First-principles data

| compound | symmetry | system | expt. | functional | remark | result |
|---|---|---|---|---|---|---|
| MgZnO2 | Pmc21 | (010) surface, 11.2 Å film | - | PBEsol | - | ionization energy 5.20 eV |
| (10-10) wurtzite MgTe surface | P63mc | film thickness 15.8 Å | - | PBEsol | - | electron affinity 3.48 eV |
| monoclinic ordered WS0.5Se1.5 | C2/m | two-dimensional (2D) nanosheet, 1-layer | - | LDA | doubtful | electron affinity 3.68 eV |
| (11-20) hexagonal BrCo2P surface | P-6m2 | film thickness 4.9 Å | - | PBE | - | electron affinity 5.23 eV |
| (11-20) hexagonal ordered W0.5Mo0.5N surface | P63/mmc | film thickness 5.6 Å | - | LDA | - | density of states within about 0.2 eV of the Fermi level 0.547 states/eV per atom |
| rhombohedral CN4Ti4V | R3m | - | - | r2SCAN | doubtful: it includes the strain energy of another functional's geometry | energy of formation -1.64 eV/atom |
| B2 FeV | - | - | volume = 12.32 Å³/atom (diffraction) | PBEsol | - | volume 11.6 Å³/atom |
| Hf2SnS2Se4 | Cm | - | - | PBE+D3(BJ) | doubtful | mean electron mass 0.58 m_e |